Formula & Symmetry & Case & Functional & Remark & Result & measured \\
\hline
ReMoSSe$_{3}$ & P3m1 & - & rev-vdW-DF2 & - & heat of formation -0.5 eV per atom & - \\
In$_{2}$Ag$_{3}$Sn$_{2}$ & C2/m & - & PET-OMat-S (machine-learned potential) & doubtful & heat of formation 0.0 eV per atom & - \\
TiSi & Cmmm & - & r²SCAN & - & lowest Γ-point phonon frequency excluding acoustic modes (imaginary reported as negative) 140.9 cm-1 & - \\
Sr$_{2}$ZrPbO$_{6}$ & P4/mmm & - & PBEsol & - & CBM effective mass 0.23 m_e & - \\
SrPbSnTiO$_{6}$ & I$\bar{4}$ & (100) plane strained biaxially by +1.5%, remaining dimensions unchanged & PET-OMat-S (machine-learned potential) & - & strain energy 6.265 meV/atom; mean in-plane normal stress in the tension-positive convention 4.731 GPa & - \\
FeCoNi & P3m1 & - & PBE & - & V/N 11 Å³ per atom & - \\
ordered Hf$_{0.25}$Ti$_{0.75}$N & C2/m & biaxial ε$_{∥}$ = +4.5%, (001) plane & GFN1-xTB (tight binding) & - & V/N 10 Å³ per atom & - \\
InScO3 & P63/mmc & - & PBE & - & calculated E$_{gap}$ 2.2 eV & - \\
LiSr3IrO6 & R-3c & +1% biaxial strain in the (0001) plane & TPSS & - & magnetization M 0.2 Bohr magnetons per atom & - \\
wurtzite CdS & - & - & LDA & - & V/N 24 Å³ per atom & volume = 25.12 Å³/atom (diffraction) \\
VPtS$_{4}$ & P2/m & - & LDA (VWN) & - & magnetization M 0.2 Bohr magnetons per atom & - \\
ZrSi$_{2}$N$_{4}$ & P2$_{1}$/m & - & optB88-vdW & - & heat of formation -1.2 eV per atom & - \\